[MACE-MPA-0 (machine-learned potential)] Ga2InBN4 in Cm: formation energy per atom = -0.2 eV/atom
[PET-MAD-S 1.6 (machine-learned potential)] GaAl7P8 in R3m: formation energy per atom = -0.7 eV/atom
[LDA] V3B4 in Immm, under biaxial strain of +1.6% in the (001) plane: average volume per atom = 8 Å³ per atom [measured: unstrained V3B4 (Immm): volume = 8.52 Å³/atom (diffraction)]
[MEAM (force field)] hexagonal close-packed Al, under biaxial strain of -2.4% in the (0001) plane (remark: without LO-TO splitting): highest optical phonon frequency at Γ = 289 1/cm
[PET-OMat-S (machine-learned potential)] HfC in Fm-3m, on the lattice of TaC: aggregate compressional wave velocity V_P = 6.942 km/s, transverse sound velocity v_t of the polycrystalline aggregate = 4.058 km/s, Debye temperature Θ_D from the average sound velocity = 598.5 K [measured: unstrained HfC (NaCl type, Fm-3m): Debye temperature = 552 K (from elastic constants)]
[r²SCAN] w-BN in P6_3mc, uniaxial [0001] strain of +2%: low-frequency dielectric constant = 7 [measured: unstrained BN (phase not stated): static permittivity = 4.2 (ceramic, 298 K, at 1 MHz)]
[PBE+D3(BJ)] LaOBiS2 in P4/nmm (remark: doubtful): direction-averaged optical dielectric constant = 13.33, long-wavelength refractive index n_∞ averaged over polarisation directions = 3.651
[GGA-PBEsol] TaAs in I41md, +1% biaxial strain in the (001) plane, other dimensions held: frequency of the lowest Γ-point optical mode (negative values denote imaginary frequencies) = 115.6 1/cm
[r²SCAN] bcc Ag: N(E) within ~0.2 eV of E_F = 0.271 states/eV per atom, mean Fermi speed = 14.44 10⁵ m/s
[rev-vdW-DF2] PdTeSe in P3m1, under biaxial strain of +2% in the (11-20) plane: N(E) within ~0.2 eV of E_F = 0.483 states/eV per atom, energy difference ΔE with respect to the unstrained lattice = 4.823 meV per atom, average in-plane stress (tensile positive) = 1.602 GPa
[WC] Hf3NbO8 in Amm2, uniaxial [010] strain of -3%: energy difference ΔE with respect to the unstrained lattice = 7.543 meV per atom, uniaxial tensile stress (negative in compression) = -7.620 GPa
[GFN1-xTB (tight binding)] HfTi2V2N5 in R-3m, uniaxial [0001] strain of +0.8% (remark: doubtful: it relaxed to a cell whose proportions differ from the given one's by over 8%): energy difference ΔE with respect to the unstrained lattice = 0.824 meV per atom, uniaxial tensile stress (negative in compression) = 2.360 GPa
[PET-OMat-S (machine-learned potential)] NbZr2O6 in I4/mmm, under biaxial strain of +2.4% in the (110) plane: energy difference ΔE with respect to the unstrained lattice = 20.43 meV per atom, average in-plane stress (tensile positive) = 12.41 GPa
[GGA-PBE] TiNbCoAl5 in P4/mmm: elastic stiffness c33 = 220.3 GPa, elastic stiffness c44 = 89.47 GPa, Voigt-Reuss-Hill Poisson ratio ν_VRH = 0.248, aggregate compressional wave velocity V_P = 7.082 km/s, transverse sound velocity v_t of the polycrystalline aggregate = 4.102 km/s, Debye temperature Θ_D from the average sound velocity = 546.9 K
[GGA-PBEsol] LiTa3O8 in Pmmn: crystallographic density D_x = 7.032 g/cm^3, mean nearest-neighbour distance = 1.866 angstrom, cell parameter a = 3.776 angstrom, length of lattice vector b = 8.666 angstrom, c lattice constant = 9.781 angstrom, average distance from the Li site to its 5 nearest neighbors = 2.304 angstrom
[PET-OMat-S (machine-learned potential)] ordered Sn0.25Si0.75O2 in R3m, at p = 2.5 GPa: average volume per atom = 19 Å³ per atom